First-principles data

Experiment gives Sb2S3 (Pnma) at ambient pressure a volume of 24.16 Å³/atom (diffraction). Within LDA, Sb2S3 in P61 (at 2 GPa) is found to have an atomic volume of 24.9 Å³ per atom.
YTiO$_2$S in P4/mmm, no. 123 was studied in GGA-PBE, where its atomic volume equals 14.7 Å³ per atom.